First-principles data

formula & symmetry & system & functional & remark & result & measured \\
\hline
NASICON-type RbSn₂P₃O₁₂ & - & substitutional lead on the tin site (Pb_Sn) (site 2 of 2), sublattice concentration 1/4 & vdW-DF-cx & - & computed widest DOS gap near the Fermi level EF 2.353 eV; computed electronic gap between occupied and empty levels 2.353 eV & - \\
Lu1 Na1 O2 & I4₁/amd, #141 & - & HSE06@PBE & - & computed widest DOS gap near the Fermi level EF 5.881 eV; computed electronic gap between occupied and empty levels 5.881 eV & - \\
Mg1 O3 Si1 & C2/m, #12 & substitutional aluminum on the silicon site (Al_Si), doped with 25% aluminum & DFT (PBE) & - & computed widest DOS gap near the Fermi level EF 4.386 eV; computed electronic gap between occupied and empty levels 0.034 eV & undoped Mg1 O3 Si1 (enstatite, Pbca): band gap 8.8 eV (300 K, normal-incidence specular reflectance) \\
rutile GeO₂ & - & substitutional silicon on the germanium site (Si_Ge), sublattice concentration 1/8 & HSE06@PBE & - & computed widest DOS gap near the Fermi level EF 3.336 eV; computed electronic gap between occupied and empty levels 3.336 eV & undoped GeO2 (rutile, P42/mnm): band gap 4.6 eV \\
ordered AlP₀.₆As₀.₄ & Cm, #8 & neutral phosphorus vacancy (V_P) (site 3 of 3), 30 atoms/cell & WC & - & computed widest DOS gap near the Fermi level EF 0.504 eV; computed electronic gap between occupied and empty levels 0.000 eV & - \\
ordered Sn₀.₂₅Ge₀.₁₂₅Si₀.₆₂₅ & P-42m, #111 & substitutional indium on the germanium site (In_Ge), sublattice concentration 1/4 & revTPSS & - & computed widest DOS gap near the Fermi level EF 0.322 eV; computed electronic gap between occupied and empty levels 0.000 eV & - \\
Al4 As1 P2 Sb1 & P1, #1 & - & HSE06@PBE & - & computed widest DOS gap near the Fermi level EF 1.404 eV; computed electronic gap between occupied and empty levels 1.404 eV & - \\
Ge1 Mg2 N4 Si1 & Pc, #7 & neutral silicon-on-germanium antisite defect (Si_Ge), 32 atoms/cell & r²SCAN+D3(BJ) & - & computed widest DOS gap near the Fermi level EF 4.242 eV; computed electronic gap between occupied and empty levels 4.242 eV & - \\
C6 Si5 Ti1 & P3m1, #156 & neutral silicon-on-carbon antisite defect (Si_C) (site 3 of 6), 48 atoms/cell & DFT (r2SCAN) & - & computed widest DOS gap near the Fermi level EF 0.734 eV; computed electronic gap between occupied and empty levels 0.145 eV & - \\
Bi2 Fe1 O6 Sc1 & R3, #146 & neutral oxygen vacancy (V_O) (site 1 of 2), 30 atoms/cell & PBE0 & not the ground state; doubtful: the moment doesn't fit the electron count, so bands are partly filled on this k-mesh & computed widest DOS gap near the Fermi level EF 0.849 eV; computed electronic gap between occupied and empty levels 0.000 eV; cell spin magnetic moment 13.5 μ_B; maximum site-projected spin moment 4.195 μ_B & - \\
Li3Al2GaO6 & C2/m & neutral Li vacancy (site 1 of 2), 48-atom cell & DFT (r2SCAN) & - & computed widest DOS gap near the Fermi level EF 6.091 eV; computed electronic gap between occupied and empty levels 0.000 eV & - \\
Cr1 Na1 O2 & C2/m, #12 & - & DFT (PBE) & - & computed widest DOS gap near the Fermi level EF 1.866 eV; computed electronic gap between occupied and empty levels 1.866 eV & - \\
MgZn5O6 & Cm & Fe substituting for Zn (site 3 of 5), 6.67% Fe & PBE0 & - & computed widest DOS gap near the Fermi level EF 1.742 eV; computed electronic gap between occupied and empty levels 1.213 eV; cell spin magnetic moment 4 μ_B; maximum site-projected spin moment 3.280 μ_B & - \\
ordered Hf₀.₇₅Zr₀.₂₅O₂ & I-42m, #121 & substitutional bismuth on the hafnium site (Bi_Hf) (site 1 of 2), sublattice concentration 1/6 & RPBE & - & computed widest DOS gap near the Fermi level EF 3.286 eV; computed electronic gap between occupied and empty levels 0.036 eV & - \\
AgCrSe2 & R3m & - & DFT (PBE) & doubtful & computed widest DOS gap near the Fermi level EF 0.518 eV; computed electronic gap between occupied and empty levels 0.518 eV & band gap 0.5 eV (ordered layered phase, single crystal, optical conductivity from reflectivity) \\
Cu2AlGaS4 & P-3m1 & neutral Ga vacancy, 32-atom cell & hybrid DFT (HSE06) & doubtful: the moment doesn't fit the electron count, so bands are partly filled on this k-mesh & computed widest DOS gap near the Fermi level EF 0.995 eV; computed electronic gap between occupied and empty levels 0.000 eV; cell spin magnetic moment 2.001 μ_B; maximum site-projected spin moment 0.206 μ_B & - \\
CdZn2O3 & P3m1 & - & HSEsol & - & computed widest DOS gap near the Fermi level EF 1.317 eV; computed electronic gap between occupied and empty levels 1.317 eV & - \\
Mo4S3Te5 & Pm & As substituting for S (site 1 of 3), 1 in 6 & r²SCAN+rVV10 & - & computed widest DOS gap near the Fermi level EF 0.542 eV; computed electronic gap between occupied and empty levels 0.000 eV & - \\
rhombohedral BaTiO3 & R3m & N substituting for O, 16.7% N & HSE03 & doubtful & computed widest DOS gap near the Fermi level EF 0.385 eV & undoped BaTiO3 (tetragonal, P4mm): band gap 3.3 eV \\
β-Si₃N₄ & - & neutral silicon vacancy (V_Si), 28 atoms/cell & HSEsol & - & computed widest DOS gap near the Fermi level EF 4.034 eV; computed electronic gap between occupied and empty levels 0.000 eV; cell spin magnetic moment 2.001 μ_B; maximum site-projected spin moment 0.777 μ_B & undoped Si3N4 (amorphous): band gap 5.0 eV (stoichiometric) \\
Bi1 Sb3 Se2 Te4 & Cm, #8 & neutral interstitial tellurium (Teᵢ), 30 atoms/cell & vdW-DF & - & computed widest DOS gap near the Fermi level EF 0.263 eV; computed electronic gap between occupied and empty levels 0.263 eV & - \\
Mg2 N4 Si1 Sn1 & I-4, #82 & substitutional carbon on the nitrogen site (C_N), sublattice concentration 1/16 & DFT (PBE) & - & computed widest DOS gap near the Fermi level EF 1.025 eV; computed electronic gap between occupied and empty levels 0.524 eV & - \\
Mg2 O3 Zn1 & P-3m1, #164 & neutral oxygen vacancy (V_O) (next to 3 Mg and 3 Zn), 24 atoms/cell & DFT (PBEsol) & - & computed widest DOS gap near the Fermi level EF 1.919 eV; computed electronic gap between occupied and empty levels 1.919 eV & - \\
MgCd2ZnO4 & Pm & neutral Zn-on-Cd antisite (site 1 of 2), 32-atom cell & HSE06@PBE & - & computed widest DOS gap near the Fermi level EF 2.048 eV; computed electronic gap between occupied and empty levels 2.048 eV & - \\